Q: What does hybrid DFT (HSE06) give for tetragonal Sn₂GeO₆ [P4₂/mnm, tetragonal]?
A: The theoretical direct band gap is 2.94 eV.

Task: estimate the DFT (r2SCAN) result for monoclinic BaCeN₂ [Cm, monoclinic].
Answer: theoretical direct band gap 0.60 eV

Q: What does hybrid DFT (HSE06) give for cubic BiSb₃O₆ [P2₁3, cubic]?
A: The theoretical direct band gap is 4.19 eV, the theoretical band-gap energy (incl. SOC) is 3.93 eV, the mass density is 5.03 g/cc and the signed distance to the hull of all other phases (positive above) is 115 meV per atom.

Task: estimate the hybrid DFT (HSE06) result for AlSi4C4N [P3m1].
Answer: theoretical direct band gap 3.83 eV

Task: estimate the hybrid DFT (HSE06) result for MgSi10C10 [R3m].
Answer: theoretical direct band gap 4.05 eV and signed distance to the hull of all other phases (positive above) 24 meV per atom

Task: estimate the hybrid DFT (HSE06) result for GdYH2O2 [Pmc21].
Answer: theoretical direct band gap 4.03 eV and theoretical band-gap energy (incl. SOC) 3.87 eV

Task: estimate the hybrid DFT (HSE06) result for monoclinic Ho₃O₃(AsO₄) [C2/m, monoclinic] (remark: 4f levels left out).
Answer: theoretical direct band gap 5.60 eV

Q: What does hybrid DFT (HSE06) give for trigonal Ge₂W₂Mo₃N₄Te₆S₂ [P3, trigonal]?
A: The theoretical direct band gap is 1.56 eV, the theoretical band-gap energy (incl. SOC) is 1.35 eV, the mass density is 6.77 g/cc and the signed distance to the hull of all other phases (positive above) is 10 meV per atom.

Q: What does hybrid DFT (HSE06) give for orthorhombic Be₂GeSiN₄ [Pmn2₁, orthorhombic]?
A: The theoretical direct band gap is 5.88 eV, the theoretical band-gap energy (incl. SOC) is 5.88 eV, the mass density is 4.18 g/cc and the signed distance to the hull of all other phases (positive above) is 0 meV per atom.

When HgCl2 (Pnma) is measured, the optical gap is 4.45 eV (300 K, optical absorption edge).
Q: What does hybrid DFT (HSE06) give for orthorhombic mercury(II) chloride [Cmce, orthorhombic]?
A: The theoretical direct band gap is 4.39 eV.

Task: estimate the DFT (r2SCAN) result for monoclinic Sr₃La₂O₆ [C2/m, monoclinic].
Answer: theoretical direct band gap 4.25 eV

Task: estimate the hybrid DFT (HSE06) result for rhombohedral K₂InHf₂O₂N₃ [R3̄m, rhombohedral].
Answer: theoretical direct band gap 2.55 eV, mass density 7.36 g/cc and signed distance to the hull of all other phases (positive above) 109 meV per atom

Q: What does hybrid DFT (HSE06) give for orthorhombic Y₂HfO₅ [Cmcm, orthorhombic]?
A: The theoretical direct band gap is 5.94 eV.

Measurements on GeO2 (rutile, P42/mnm) find a band gap of 4.6 eV and a density of 6.286 g/cm³ (293 K, X-ray).
Task: estimate the B3LYP result for cubic germania [Pn3̄m, cubic].
Answer: theoretical direct band gap 3.47 eV, mass density 5.28 g/cc and signed distance to the hull of all other phases (positive above) 367 meV per atom

Task: estimate the hybrid DFT (HSE06) result for rhombohedral Be₂GeO₄ [R3̄, rhombohedral].
Answer: theoretical direct band gap 6.22 eV

Experimentally, Fe2GeS4 (Pnma) has a band gap of 1.36 eV (direct).
Q: What does hybrid DFT (HSE06) give for tetragonal iron germanium sulfide [I4̄2m, tetragonal]?
A: The theoretical direct band gap is 2.71 eV.

Task: estimate the r2SCAN0 result for Rb3ReO5 [P-1].
Answer: theoretical direct band gap 5.40 eV and mass density 4.49 g/cc

Task: estimate the hybrid DFT (HSE06) result for orthorhombic K₄LiAlO₄ [Pbca, orthorhombic].
Answer: theoretical direct band gap 4.28 eV

As measured, CaTiO3 (Pnma) has a smallest direct gap of 3.5 eV (orthorhombic perovskite, Gamma-Gamma, approximate) and a density of 3.98 g/cm³ (perovskite).
Q: What does r2SCANh give for orthorhombic calcium titanate [Pnma, orthorhombic]?
A: The theoretical direct band gap is 3.68 eV and the mass density is 4.08 g/cc.

In experiments on In2Se3 (P61), the band gap is 1.81 eV (γ).
Task: estimate the hybrid DFT (HSE06) result for gamma-indium(III) selenide [P6₁, hexagonal].
Answer: theoretical direct band gap 1.95 eV

Task: estimate the hybrid DFT (HSE06) result for tetragonal In₄Ga₄GeSiTe₈ [P4̄, tetragonal].
Answer: theoretical direct band gap 1.63 eV

Task: estimate the r2SCAN+rVV10 result for trigonal HgMoAsPSe₂ [P3m1, trigonal] (spin-paired calculation).
Answer: theoretical direct band gap 1.12 eV

Task: estimate the DFT (r2SCAN) result for BAsO3 [Pna21].
Answer: theoretical direct band gap 5.23 eV

Q: What does hybrid DFT (HSE06) give for tetragonal Li₂PrGaS₄ [I4̄2m, tetragonal] (remark: 4f levels left out)?
A: The theoretical direct band gap is 3.09 eV and the theoretical band-gap energy (incl. SOC) is 3.02 eV.

Task: estimate the hybrid DFT (HSE06) result for KGaAl2SnP4 [R3m].
Answer: theoretical direct band gap 1.99 eV

Q: What does hybrid DFT (HSE06) give for tetragonal Rb₂ZnAlAs₂Br [I4̄m2, tetragonal]?
A: The theoretical direct band gap is 1.34 eV.

Task: estimate the hybrid DFT (HSE06) result for monoclinic lithium vanadium disulfide [C2/m, monoclinic].
Answer: theoretical direct band gap 1.94 eV

Task: estimate the r2SCAN+U result for monoclinic vanadyl arsenate [C2, monoclinic].
Answer: theoretical direct band gap 2.60 eV

Task: estimate the hybrid DFT (HSE06) result for cubic RaTcO₃ [Pm3̄m, cubic].
Answer: theoretical direct band gap 2.64 eV

Task: estimate the HSEsol result for orthorhombic AgSi₂As₃ [Cmc2₁, orthorhombic].
Answer: theoretical direct band gap 1.61 eV, theoretical band-gap energy (incl. SOC) 1.25 eV, mass density 4.96 g/cc and signed distance to the hull of all other phases (positive above) 51 meV per atom

As measured, FeAsO4 (monoclinic, P21/c) has a density of 4.32 g/cm³ (single crystal, specific gravity).
Task: estimate the hybrid DFT (HSE06) result for orthorhombic ferric arsenate [Cmmm, orthorhombic].
Answer: theoretical direct band gap 3.00 eV, theoretical band-gap energy (incl. SOC) 2.97 eV, mass density 5.52 g/cc and signed distance to the hull of all other phases (positive above) 86 meV per atom

Task: estimate the hybrid DFT (HSE06) result for Ru4Os5Ga3Al3Si9 [P-1].
Answer: theoretical direct band gap 0.80 eV